Calculated properties

CuAlCr4S8 (F-43m) was studied in PBEsol, where its maximum site-projected spin moment equals 2.950 Bohr magnetons. In experiments on it, the ordered moment is 2.2 μB (for Cr, 2 K, powder neutron diffraction).

Within PBE0, ScAu$_2$FeO$_4$ (C2/m) is found to have a maximum site-projected spin moment of 4.205 Bohr magnetons.

Within PBEsol, cubic perovskite calcium manganite (at 2.5 GPa) is found to have a maximum site-projected spin moment of 2.157 Bohr magnetons. When CaMnO3 (orthorhombic perovskite, Pnma) at ambient pressure is measured, the ordered moment is 2.75 μB (for Mn).

Cu$_3$NiO$_3$ (R$\bar{3}$c) was studied in r2SCAN, where its maximum site-projected spin moment equals 1.510 Bohr magnetons.

Li$_2$CoTiO$_4$ (C2/m) was studied in PBE, where its maximum site-projected spin moment equals 2.468 Bohr magnetons.

Within vdW-DF-C09, MnP-type iron monophosphide (+3% biaxial strain in the (010) plane) is found to have a maximum site-projected spin moment of 0.599 Bohr magnetons. In experiments on unstrained FeP (Pnma), the ordered moment is 0.46 μB (for Fe, 4.2 K, Fe I site).

Within r2SCAN, LuCoSi$_2$O$_7$ (Cmme) is found to have a maximum site-projected spin moment of 1.870 Bohr magnetons.

NbMo2ReS8 (P-6m2) (+1.6% biaxial strain in the (0001) plane, other dimensions held) was studied in PBE+D3(BJ) (remark: doubtful), where its maximum site-projected spin moment equals 0.403 Bohr magnetons.